DFT results

When Y$_2$O$_3$ in R-3c is calculated with HSE03, the calculated minimum direct band gap is 5.861 eV. When Y2O3 (Ia-3) is measured, the band gap is 5.6 eV (approximate value).
When VTi$_2$NbSi$_8$ in Amm2 is calculated with PET-OMAD-S (machine-learned potential), the formation energy is -0.57 eV atom⁻¹.
When Mg$_4$TeSe$_3$ in R3m (-3% biaxial strain in the (0001) plane) is calculated with LDA, the electron effective mass m* is 0.17 mₑ.
When CoNi4Si10 in I4/m is calculated with r²SCAN, the formation energy is -0.39 eV atom⁻¹.
When HfCrN$_2$ in P-6m2 is calculated with PBE, the mass density is 10.60 g/cc, the average nearest-neighbour interatomic distance is 2.128 Å, the cell length a is 2.900 Å, the c lattice constant is 5.563 Å and the mean bond length between the Cr site and its 6 nearest neighbours is 2.076 Å.
We ran PET-MAD-S 1.6 (machine-learned potential) on WTa$_3$Si$_4$ in Pmm2 (remark: doubtful: it relaxed to a cell whose proportions differ from the given one's by over 8%) and found that its incompressibility is 185 GPa.
We ran HSE06 on a 2D form of Hf$_2$Zr$_2$Se$_4$Te$_3$S (+2% uniaxial strain along a shortest lattice vector) (remark: doubtful: the step to a band edge, which was taken from another method's bands, may not hold here) and found that its calculated minimum direct band gap is 0.243 eV.
When β-LiAl is calculated with RPBE, the average DOS within approximately ±0.2 eV of the Fermi level is 0.182 states/eV per atom and the average v$_F$ is 5.435 10⁵ m/s.
When AlVO$_4$ in I-4m2 (+1% biaxial strain in the (100) plane) is calculated with PW91 (remark: doubtful), the electron effective mass m* is 0.43 mₑ.
When AgCuCoSn in F-43m (at 10 GPa) is calculated with LDA (VWN) (remark: doubtful), the net spin moment is 0.06 μB/atom.
We ran r2SCAN+rVV10 on WN in P63mc and found that its average DOS within approximately ±0.2 eV of the Fermi level is 0.663 states/eV per atom and its average v$_F$ is 4.027 10⁵ m/s.
We ran r²SCAN on FeScO3 in R32 and found that its maximum site-projected spin moment is 3.818 μ_B. In experiments on FeScO3 (R3c), the ordered moment is 3.71 μB (for Fe, 5 K, neutron powder diffraction).